When a neutral Te vacancy (site 1 of 8) in W3MoTe8 in Pm (24-atom cell, from the pure elements) is calculated with MACE-MPA-0 (machine-learned potential) (remark: doubtful: it includes the strain energy of another functional's geometry), the formation energy is 1.7 eV.
We ran PBE on Zr6GaTe2 in P-62m, hexagonal (remark: doubtful: it includes the strain energy of another functional's geometry) and found that its formation enthalpy is -0.6 eV/atom.
We ran PBE on In2Al8P5SbAs4 in Cm, monoclinic and found that its harmonic mean of the directional hole effective masses is 0.361 m0 and its mixing enthalpy with respect to Cm In2Al8P5Sb5 and Cm In2Al8P5As5 is 5.593 meV atom⁻¹.
When Al7Ga2P3As6 in Cm, monoclinic is calculated with PBEsol, the density is 3.650 g/cm³, the mean nearest-neighbour distance is 2.408 Å, the a-axis length is 6.864 Å, the b is 11.89 Å, the unit cell dimension c is 9.709 Å and the lattice angle β of the conventional cell is 90.01 degrees.
We ran PBE on the (100) surface of FeCl2 in P42/mnm (14.9 Å film) (remark: not the ground state) and found that its calculated electronic band gap is 0.0 eV.
We ran PET-OMat-S (machine-learned potential) on HfTaC2 in Cm, monoclinic and found that its formation enthalpy is -0.9 eV/atom.
When a neutral vacant indium site (site 2 of 2) in In2GaAl3N6 in P3m1, trigonal (vs. pure elements, 36 atoms/cell) is calculated with SevenNet-0 (machine-learned potential), the formation energy is 5.3 eV.
We ran PBEsol on yttrium incorporated on the strontium sublattice in SrAl4 in I4/mmm, tetragonal (substituted fraction x = 1/5) and found that its DOS within ~0.4 eV of E_F is 0.345 states/eV per atom.
We ran HSE06@PBE on a (100)-cut slab of Mg5ZnO6 (slab thickness of about 13 Å) and found that its valence band maximum below the vacuum level is 6.5 eV.
When Li substituting for Zn in Zn2C in Pnnm (1 in 16) is calculated with AM05, the DOS within ~0.4 eV of E_F is 0.145 states/eV per atom.
We ran MACE-MPA-0 (machine-learned potential) on Ba2SrHf3O9 in Cmmm, orthorhombic and found that its formation enthalpy is -3.5 eV/atom.
When Si2GeC in P3m1, trigonal is calculated with GFN1-xTB (tight binding) (remark: doubtful: the cell and its end members may not have kept one structure), the mixing enthalpy with respect to P63mc SiC and P63mc SiGe is 262.2 meV atom⁻¹.
When the (0 1 0) CdMnZnTe3 surface in Imm2, orthorhombic (8.8-Å-thick slab) is calculated with PET-OMat-S (machine-learned potential), the E_surf is 0.2 J/m^2.
We ran rigid-ion Morse (force field) on Si2GeO6 in C2, monoclinic and found that its atomic volume is 14 Å^3/atom.
When the (1 1 0) Cs2BrI surface in P4/mmm, tetragonal (6.2-Å-thick slab) is calculated with PBE+SOC, the electron affinity is 1.5 eV.
We ran SCAN on a neutral vacant carbon site (site 5 of 5) in Ge5Si2C5 in Pm, monoclinic (vs. pure elements, 24 atoms/cell) (remark: doubtful: it includes the strain energy of another functional's geometry) and found that its formation energy is 0.8 eV.
When tin incorporated on the hafnium sublattice in HfTiS2Se2 in P-3m1, trigonal (substituted fraction x = 1/4) is calculated with PBE+D3(BJ), the a-axis length is 3.561 Å, the unit cell dimension c is 11.64 Å, the avg. dopant–NN distance (6 neighbors) is 2.692 Å and the change in average atomic volume is 1.865 %.
When a neutral vacant oxygen site in OsO2 in P42/mnm, tetragonal (24-atom simulation cell, O-rich chemical potentials) is calculated with LDA (remark: doubtful: it includes the strain energy of another functional's geometry), the formation energy is 5.4 eV.
When an ultrathin sheet of AlGa3Se2S2 is calculated with PBE, the mean nearest-neighbour distance is 2.415 Å, the thickness d from the bottommost to the topmost atom is 4.776 Å, the a-axis length is 3.721 Å, the b is 6.443 Å, the average distance between Al and its 4 nearest neighbours is 2.458 Å and the average distance between Ga and its 4 nearest neighbours is 2.446 Å.
We ran PBE on a neutral vacant nitrogen site in rock-salt HfN in Fm-3m, cubic (32-atom simulation cell, Hf-rich chemical potentials) and found that its formation energy is -0.4 eV.
When nitrogen incorporated on the oxygen sublattice (6-fold site) in hexagonal Y2O3 in P-3m1, trigonal (+1% biaxial strain in the (0001) plane, 1/18 doping) is calculated with SevenNet-0+D3(BJ) (machine-learned potential), the substitutional energy is 4.6 eV.
When a (1 1 0)-oriented surface of clausthalite (PbSe) (13.1-Å-thick slab) is calculated with LDA, the valence band maximum below the vacuum level is 4.8 eV.
When an ultrathin sheet of Ge2AsP in Cm, monoclinic (2 layers thick) is calculated with PET-OMAD-S+D3(BJ) (machine-learned potential), the energy of cleavage is 0.8 J/m^2.
When the (010) surface of ZrTi3N4 in C2/m (4.6 Å film) is calculated with PBEsol, the mean nearest-neighbour distance is 2.042 Å, the height difference between the highest and lowest nuclei in the film is 2.986 Å and the shortest interatomic distance is 2.002 Å.
When the (11-20) Cd2HgS2Te surface in P3m1, trigonal (8.6-Å-thick slab) is calculated with PW91, the calculated electronic band gap is 1.2 eV.
When the (11-20) surface of ScAlO3 in R3m (6.4 Å film) is calculated with PBEsol, the calculated electronic band gap is 3.7 eV.
We ran PBE on the (11-20) Y2ScInN4 surface in R-3m, rhombohedral (5.1-Å-thick slab) and found that its valence band maximum below the vacuum level is 3.3 eV.
We ran PBEsol on the (1 1 0) IrPtCoAl3 surface in P4mm, tetragonal (8.1-Å-thick slab) and found that its DOS within ~0.2 eV of E_F is 0.619 states/eV per atom.
We ran PBE on the (11-20) In5P2As3 surface in R3m, rhombohedral (6.5-Å-thick slab) and found that its calculated min. direct gap is 0.894 eV. When In5P2As3 (alloy, F-43m) is measured, the band gap is 0.79 eV (film, 77 K, photoluminescence).
We ran HSE06@PBE on the (0 1 0) monoclinic HfO2 surface in P21/c, monoclinic (10.4-Å-thick slab) and found that its electron affinity is 1.6 eV. In the lab, HfO2 (phase not stated) shows an electron affinity of 2.7 eV.
When the (11-20) MgRuN2 surface in R3m, rhombohedral (8.2-Å-thick slab) is calculated with PBE, the electron affinity is 3.7 eV.
When Te substituting for Br in KBr in R-3m (under -2.4% of biaxial strain in the (111) plane, 1 in 16) is calculated with PBE+D3, the total spin moment m_s of the cell is 1 μB and the highest spin moment of any atom is 0.796 μB.